1. BaFe$_3$Pb$_6$ (Cmcm): PBE cell volume per atom 26.6 Å³ per atom
2. InGa$_3$Al$_2$P$_6$ (Cm): MACE-MPA-0 (machine-learned potential) cell volume per atom 21.8 Å³ per atom
3. KLaSn$_2$O$_6$ (P4/mmm): PBE cell volume per atom 13.9 Å³ per atom
4. CsYCdSe$_3$ (Cmcm), (010) in-plane biaxial strain of +2%: PBE cell volume per atom 33.8 Å³ per atom; vs experiment: unstrained CsYCdSe3 (Cmcm): volume 30.91 Å³/atom (153 K, diffraction)